Calculated properties

According to DFT-PBEsol, lead titanium tin oxide (Pb3Ti2SnO9) (P4mm, tetragonal) has a computed electronic band gap of 1.62 eV.
According to GW (G0W0 from PBE), InGaN2 (P3m1) (+2% biaxial strain in the (0001) plane, other dimensions held) has a computed electronic band gap of 0.38 eV. As measured, In0.5Ga0.5N (alloy, wurtzite, P63mc) has a band gap of 1.75 eV (film, 295 K, optical absorption).